Computed values

formula & symmetry & system & expt. & functional & result \\
\hline
Fr2PdF5 & P4/mmm & - & - & OFR2 & calculated band gap 0.00 eV \\
YAgSTe & R-3m & lattice parameters set to YAuSTe values & - & optB88-vdW & calculated smallest direct gap 1.094 eV \\
CuGeO3 & P21/c & - & CuGeO3 (orthorhombic chain germanate, Pmma): band gap = 3.5 eV (optical absorption) & PBEsol & calculated band gap 0.00 eV \\
In3GaTeSe3 & R3m & -2.4% uniaxial strain along [11-20] & - & rev-vdW-DF2 & energy relative to the unstrained cell 2.990 meV/atom; uniaxial stress, positive in tension -1.310 GPa \\
Ru2Cu7Al3 & I-4m2 & (001) plane strained biaxially by +3% & - & PET-OMat-S (machine-learned potential) & volume 12.8 Å³ per atom \\
ZrPtS3Se & Cm & lattice parameters set to ZrSnS3Se values & - & SCAN+rVV10 & calculated band gap 0.63 eV \\
In5Zn & Pmma & - & - & MACE-MPA-0 (machine-learned potential) & lowest optical phonon at the zone centre (negative if imaginary) 13.44 cm⁻¹ \\
FeCo5Al4 & P4/mmm & - & - & PBEsol & magnetic moment 0.52 μB per atom \\
LuSe5 & Cmcm & lattice parameters set to ScSe5 values & - & HSE06+D3(BJ) & density of states within about 0.4 eV of the Fermi level 0.225 states/eV per atom \\
Cu6MgGe & Cmmm & P4/mmm configuration & - & PBEsol & density of states within about 0.4 eV of the Fermi level 0.301 states/eV per atom \\
CuOBr & Pna21 & lattice parameters set to CuOCl values & - & rVV10 & calculated band gap 0.00 eV \\
Y2Co5P2 & P4/mmm & - & - & r2SCAN & density of states within about 0.2 eV of the Fermi level 0.409 states/eV per atom; spin polarisation near the Fermi level 13.70 %; largest spin moment on one atom 1.394 μB \\
InSnAs & I4mm & - & - & PBEsol & bulk modulus 47 GPa \\
Ge2SiC2 & C2/m & - & - & r2SCAN & density 4.785 g/cm³; mean distance to the nearest neighbour 1.795 Å; lattice constant a 13.58 Å; lattice constant b 2.991 Å; lattice constant c 7.438 Å; β of the conventional cell 114.9 ° \\
CrPd2Au6 & C2/m & - & - & PBEsol+DMFT & largest lasting moment of a d shell in the paramagnet 4.378 μB; largest instantaneous moment of a d shell 4.455 μB \\
FeTlAl & I4mm & on the lattice of FeGeAl & - & PBEsol & density of states within about 0.2 eV of the Fermi level 0.602 states/eV per atom; mean Fermi velocity 1.753 10⁵ m/s \\